Zn5CaO6 [R3]; PBEsol; calculated minimum direct energy gap: 1.130 eV
pyrite TiO2, external pressure of 8 GPa; PBEsol; calculated minimum direct energy gap: 1.761 eV; vs observed: TiO2 (anatase, I41/amd) at ambient pressure: smallest direct gap = 3.5 eV
Li3InAs2Mo2O14 [P-1]; r2SCAN0; calculated minimum direct energy gap: 5.466 eV
GeSi5 [P3m1]; PBE0; calculated minimum direct energy gap: 2.784 eV
Ti2LaKO6 [P4/mmm]; HSEsol; calculated minimum direct energy gap: 3.431 eV
InSe, sheet; r2SCAN; calculated minimum direct energy gap: 2.367 eV
Sc2GeSnO7 [Cm]; HSE03; calculated minimum direct energy gap: 5.171 eV
Mo3WSe2Te6 [P3m1], uniaxially strained by +0.75% along [0001]; HSE06@PBE; calculated minimum direct energy gap: 1.362 eV
beta-CuCl, uniaxially strained by -1.6% along [1-100]; RPBE; calculated minimum direct energy gap: 0.580 eV; vs observed: unstrained CuCl (sphalerite, F-43m): band gap = 3.4 eV (4.2 K, direct)
2H-WTe2 [P63/mmc]; HSE06@PBE; calculated minimum direct energy gap: 1.406 eV
hexagonal-diamond Ge [P63/mmc]; HSE06; calculated minimum direct energy gap: 0.293 eV
NbLaO4 [P-4m2]; GW (G0W0@PBE); calculated minimum direct energy gap: 2.938 eV; vs observed: NbLaO4 (C2/c): optical gap = 4.35 eV (from a fit that allows for excitons, at an unstated temperature, by diffuse reflectance, on a powder)
PbGeBr6 [P312], with the lattice vectors of PbSnBr6; r2SCAN+D3(BJ); calculated minimum direct energy gap: 1.651 eV
ordered Sr0.5Ca0.5Br2 [P4/nmm], with the lattice vectors of SrPbBr4; LDA; calculated minimum direct energy gap: 2.894 eV
PbTiBa2O6 [Fm-3m]; PBEsol; calculated minimum direct energy gap: 1.576 eV
Nb2Pd3Se8 [Pbam]; PBE0@PBE; calculated minimum direct energy gap: 1.855 eV
wurtzite ZnTe [P63mc]; GW (G0W0@PBE); calculated minimum direct energy gap: 2.339 eV; vs observed: ZnTe (P63mc): band gap = 2.3 eV (nanostructure, micro-photoluminescence of single nanowires at room temperature)
alpha-Al2O3 [R-3c], external pressure of 15 GPa; HSE06@PBE; calculated minimum direct energy gap: 8.704 eV; vs observed: Al2O3 (α, R-3c) at ambient pressure: band gap = 8.8 eV (direct)
ZrSe2 [P42/nmc]; HSEsol; calculated minimum direct energy gap: 1.194 eV; vs observed: ZrSe2 (P-3m1): smallest direct gap = 1.61 eV
In2Ge2O7 [Fd-3m], +1% biaxial strain in the (110) plane; PBEsol0; calculated minimum direct energy gap: 3.637 eV; vs observed: unstrained In2Ge2O7 (C2/m): band gap = 4.43 eV
Li8HfO6 [R-3], at 12 GPa; PW91; calculated minimum direct energy gap: 5.958 eV
Bi2Te2S, sheet, +3.6% uniaxial strain along a shortest lattice vector; PW91; calculated minimum direct energy gap: 0.952 eV
Hf2ZrPb3O9 [Pmm2], with the lattice vectors of Pb3ZrTi2O9; HSEsol; calculated minimum direct energy gap: 3.616 eV
Sb2S3 [R-3m], biaxially strained by -0.5% in the (0001) plane; rVV10; calculated minimum direct energy gap: 0.286 eV; vs observed: unstrained Sb2S3 (Pnma): smallest direct gap = 1.72 eV (single crystal, direct, optical absorption)